Simulation summary

We ran DSH on SrAuO2 [C2/m] and found that its theoretical band gap is 3.32 eV.
We ran HISS on AgZnVO4 [I-4, tetragonal] (+1.6% equibiaxial strain in (100)) and found that its theoretical band gap is 4.81 eV.
We ran DD-r2SCANH on AlAs [P42/mnm, tetragonal] and found that its theoretical band gap is 2.29 eV. When AlAs (F-43m) is measured, the band gap is 2.16 eV (298 K).
We ran HSE06 on Si [C2/m, monoclinic] (ε_[100] = +1%, uniaxial) and found that its theoretical band gap is 0.87 eV. Experimentally, unstrained Si (diamond cubic, Fd-3m) has a band gap of 1.1 eV.
We ran PBEsol on Be2Si2PSb3 [C2, monoclinic] and found that its theoretical band gap is 0.44 eV.
When Na2Li4AcScP4 [C2/m, monoclinic] is calculated with HSEsol, the theoretical band gap is 1.09 eV.
When In3AlPAs3 [Pmm2, orthorhombic] (at 2 GPa) is calculated with HSE06, the theoretical band gap is 1.21 eV.
When Mg2ZnCdSe4 [Cm, monoclinic] (+2% equibiaxial strain in (010)) is calculated with HSE06, the theoretical band gap is 2.37 eV.
We ran r2SCAN on ScGaN2 [P2/m, monoclinic] (lattice parameters set to ScAlN2 values) and found that its theoretical band gap is 1.67 eV.
When Al3InO4 [Amm2] is calculated with GW (G₀W₀@PBEsol), the theoretical band gap is 3.47 eV.
We ran BEEF-vdW on NiPt5Fe2 [I4/mmm, tetragonal] and found that its theoretical band gap is 0.00 eV.
When WNbGe2Si2 [Cm, monoclinic] is calculated with WC, the theoretical band gap is 0.00 eV.